{"compound": "barium hexafluoroiridate(IV) (BaIrF6)", "space_group": "#166", "system": "+3% uniaxial strain along [11-20], other dimensions held", "method": "DFT (PBEsol)", "density of states within about 0.2 eV of the Fermi level [states/eV per atom]": 0.936, "spin polarisation near the Fermi level [%]": -97.94, "largest spin moment on one atom [μB]": 0.689, "energy relative to the unstrained cell [meV/atom]": 2.272, "uniaxial stress, positive in tension [GPa]": 1.996}
{"compound": "AgAl3Cu2", "space_group": "#164", "method": "DFT (PBEsol)", "density of states within about 0.2 eV of the Fermi level [states/eV per atom]": 0.334}
{"compound": "AlMo5V4", "space_group": "#123", "method": "DFT (LDA)", "density of states within about 0.2 eV of the Fermi level [states/eV per atom]": 1.040}
{"compound": "CuPtRuTa", "space_group": "#47", "method": "WC+SOC", "density of states within about 0.2 eV of the Fermi level [states/eV per atom]": 0.199, "mean Fermi velocity [10⁵ m/s]": 4.771}
{"compound": "Cd2Hg2MgTe5", "space_group": "#12", "method": "DFT (r2SCAN)", "density of states within about 0.2 eV of the Fermi level [states/eV per atom]": 0.414}
{"compound": "Ni5PbSi", "space_group": "#123", "system": "on the lattice of Ni5GeSi", "method": "WC", "density of states within about 0.2 eV of the Fermi level [states/eV per atom]": 0.213}
{"compound": "Cu7Nb", "space_group": "#225", "method": "DFT (PBEsol)", "remark": "doubtful", "density of states within about 0.2 eV of the Fermi level [states/eV per atom]": 0.680, "largest spin moment on one atom [μB]": 0.715}
{"compound": "GeIr2Mn", "space_group": "#225", "system": "on the lattice of ZnIr2Ge", "method": "PBEsol+SOC", "density of states within about 0.2 eV of the Fermi level [states/eV per atom]": 0.648, "largest spin moment on one atom [μB]": 3.565, "largest orbital moment on one atom, in size [μB]": 0.061}
{"compound": "3R-tantalum disulfide", "system": "+0.5% biaxial strain in the (0001) plane", "method": "r²SCAN+D3(BJ)", "density of states within about 0.2 eV of the Fermi level [states/eV per atom]": 0.759, "mean Fermi velocity [10⁵ m/s]": 2.647, "energy relative to the unstrained cell [meV/atom]": 0.810, "mean in-plane stress, positive in tension [GPa]": 1.375}
{"compound": "dicobalt boride (Co2B)", "space_group": "#140", "system": "at 5 GPa", "method": "hybrid DFT (HSE06)", "density of states within about 0.2 eV of the Fermi level [states/eV per atom]": 0.192, "spin polarisation near the Fermi level [%]": -22.41, "largest spin moment on one atom [μB]": 1.644, "experimental value": "Co2B (tetragonal CuAl2-type, I4/mcm) at ambient pressure: ordered moment = 0.8 μB (for Co)"}
{"compound": "Cu3Ni", "space_group": "#25", "method": "DFT (r2SCAN)", "density of states within about 0.2 eV of the Fermi level [states/eV per atom]": 0.538, "mean Fermi velocity [10⁵ m/s]": 4.718}
{"compound": "Cu3Au-type Ni3Pt", "system": "+2% biaxial strain in the (111) plane, other dimensions held", "method": "TM", "density of states within about 0.2 eV of the Fermi level [states/eV per atom]": 1.399, "mean Fermi velocity [10⁵ m/s]": 2.665, "spin polarisation near the Fermi level [%]": -71.88, "largest spin moment on one atom [μB]": 0.787, "energy relative to the unstrained cell [meV/atom]": 14.49, "mean in-plane stress, positive in tension [GPa]": 10.25}
{"compound": "CdPt4U", "space_group": "#216", "method": "PBEsol+SOC", "remark": "not the ground state", "density of states within about 0.2 eV of the Fermi level [states/eV per atom]": 1.312, "largest spin moment on one atom [μB]": 1.014, "largest orbital moment on one atom, in size [μB]": 1.835}
{"compound": "Ni5Ti", "space_group": "#65", "method": "optB86b-vdW", "density of states within about 0.2 eV of the Fermi level [states/eV per atom]": 1.033}
{"compound": "Sn2CrTe6", "space_group": "C2/m", "method": "MS-B86bl", "density of states within about 0.2 eV of the Fermi level [states/eV per atom]": 0.567, "spin polarisation near the Fermi level [%]": 1.60, "largest spin moment on one atom [μB]": 3.094}
{"compound": "Fe", "space_group": "Fm-3m", "system": "+1.2% shear strain between [001] and [110]", "method": "DFT (LDA)", "density of states within about 0.2 eV of the Fermi level [states/eV per atom]": 1.521, "mean Fermi velocity [10⁵ m/s]": 3.951, "largest spin moment on one atom [μB]": 0.000, "energy relative to the unstrained cell [meV/atom]": 1.244, "shear stress [GPa]": 3.326, "experimental value": "unstrained Fe (γ, Fm-3m): ordered moment = 0.7 μB (for Fe, neutron diffraction)"}
{"compound": "Ga3Rh2Ru", "space_group": "#123", "method": "DFT (LDA)", "density of states within about 0.2 eV of the Fermi level [states/eV per atom]": 0.310}
{"compound": "Ca2CuGe2", "space_group": "#12", "system": "+1% uniaxial strain along [100]", "method": "DFT (PBEsol)", "density of states within about 0.2 eV of the Fermi level [states/eV per atom]": 0.320, "energy relative to the unstrained cell [meV/atom]": 0.524, "uniaxial stress, positive in tension [GPa]": 0.944}
{"compound": "AlLaZn3", "space_group": "#107", "system": "at 2 GPa", "method": "DFT (r2SCAN)", "density of states within about 0.2 eV of the Fermi level [states/eV per atom]": 0.392}
{"compound": "Ga4Mn2Sc", "space_group": "#139", "method": "DFT (r2SCAN)", "density of states within about 0.2 eV of the Fermi level [states/eV per atom]": 0.562, "spin polarisation near the Fermi level [%]": -14.61, "shear modulus (Hill average) [GPa]": 56.01, "Young's modulus (Hill average) [GPa]": 134.3, "elastic constant C11 [GPa]": 170.6, "elastic constant C12 [GPa]": 54.08}
{"compound": "Cr8Ta", "space_group": "#139", "system": "+3.38% shear strain between [100] and [001]", "method": "BLYP", "density of states within about 0.2 eV of the Fermi level [states/eV per atom]": 0.628}
{"compound": "Al3Nb4", "space_group": "#139", "system": "+3% biaxial strain in the (001) plane, other dimensions held", "method": "mTASK", "density of states within about 0.2 eV of the Fermi level [states/eV per atom]": 0.753}
{"compound": "Ba3ScO", "space_group": "Pm-3m", "method": "hybrid DFT (HSE06)", "density of states within about 0.2 eV of the Fermi level [states/eV per atom]": 0.974}
{"compound": "AlAu2BaSn", "space_group": "#129", "system": "at 1.5 GPa", "method": "DFT (PBEsol)", "density of states within about 0.2 eV of the Fermi level [states/eV per atom]": 0.559}
{"compound": "D019 GaMn3", "space_group": "#194", "method": "DFT (PBEsol)", "density of states within about 0.2 eV of the Fermi level [states/eV per atom]": 1.501, "spin polarisation near the Fermi level [%]": 62.22, "largest spin moment on one atom [μB]": 1.023, "experimental value": "ordered moment = 2.4 μB (D0_19, for Mn)"}
{"compound": "As4In5P", "space_group": "#166", "method": "hybrid DFT (HSE06)", "remark": "doubtful", "density of states within about 0.2 eV of the Fermi level [states/eV per atom]": 0.381}
{"compound": "BaCuZn2", "space_group": "#63", "system": "+2% biaxial strain in the (100) plane", "method": "DFT (r2SCAN)", "remark": "doubtful: the average over energy may be far from the value at the Fermi level itself, and can even change the other way", "density of states within about 0.2 eV of the Fermi level [states/eV per atom]": 0.433}
{"compound": "MnPtCoSn", "space_group": "F-43m", "system": "at 4 GPa", "method": "DFT (PBEsol)", "density of states within about 0.2 eV of the Fermi level [states/eV per atom]": 0.851, "mean Fermi velocity [10⁵ m/s]": 3.105, "spin polarisation near the Fermi level [%]": -55.33, "largest spin moment on one atom [μB]": 3.588}
{"compound": "FeMnNi3", "space_group": "#63", "system": "at 5 GPa", "method": "DFT (r2SCAN)", "density of states within about 0.2 eV of the Fermi level [states/eV per atom]": 0.497, "spin polarisation near the Fermi level [%]": -42.15, "largest spin moment on one atom [μB]": 3.684}
{"compound": "Ge3Ir2RhSc3", "space_group": "#38", "method": "vdW-DF3-opt2", "density of states within about 0.2 eV of the Fermi level [states/eV per atom]": 0.341}
{"compound": "Sc2SiSe", "space_group": "R-3m", "system": "+1.5% uniaxial strain along [11-20]", "method": "DFT (PBEsol)", "density of states within about 0.2 eV of the Fermi level [states/eV per atom]": 0.271, "mean Fermi velocity [10⁵ m/s]": 4.828, "energy relative to the unstrained cell [meV/atom]": 1.081, "uniaxial stress, positive in tension [GPa]": 1.238}
{"compound": "AlIn2P3", "space_group": "#12", "system": "+2.25% biaxial strain in the (001) plane", "method": "SCAN+rVV10", "density of states within about 0.2 eV of the Fermi level [states/eV per atom]": 0.304, "energy relative to the unstrained cell [meV/atom]": 6.791, "mean in-plane stress, positive in tension [GPa]": 2.318}